Computed values

Compound, Space group, Method, Volume [A^3/atom], expt.
V4O9, C2/c, r2SCAN+U, 10.0, V4O9 (Pnma): volume 11.76 Å³/atom (diffraction)
RbAgCu2Cl4, No. 23, HSEsol, 25.9, -
Ta2Mo3, No. 139, r2SCAN, 16.4, -
Ge5P6, C2/m, HSE06, 25.8, -
AgCuSiTe3, No. 9, r2SCAN, 28.1, -
Rh3AlBi2, No. 193, r2SCAN, 20.1, -
AlCrF6, R-3, r2SCAN+U, 11.2, -
Cu2SiO3, No. 63, HSE06, 20.9, -
Sc2PbB, No. 194, PBEsol, 19.7, -
SmCuO3, No. 62, r2SCAN+U, 11.9, -
B8 magnesium telluride, -, PBEsol, 25.8, MgTe (P63mc): volume 33.00 Å³/atom (diffraction)
Sc3Ti4Ge2N10, P-3m1, r2SCAN, 10.8, -
LaPtP, No. 198, r2SCAN, 21.6, -
CsAgIn2Te4, No. 152, r2SCAN, 37.6, -
Li2VO2, No. 164, r2SCAN+U, 8.7, -
Ti2NbB6, P6/mmm, r2SCAN, 8.8, -
MnIn2O4, No. 227, r2SCAN+U, 13.2, -
RuOsSi3, No. 60, r2SCAN, 13.9, -
Zn2AlPTe2, Cmc21, r2SCAN, 25.6, -
Ni3Zr4S8, No. 156, r2SCAN, 18.1, -
Ca3Pd3Al, No. 63, r2SCAN, 22.3, -
CdInGaGeN4, No. 7, r2SCAN, 13.2, -
MgZnGe2As4, C2, r2SCAN+rVV10, 23.3, -
GaAlSb2, P-4m2, HSEsol, 28.4, -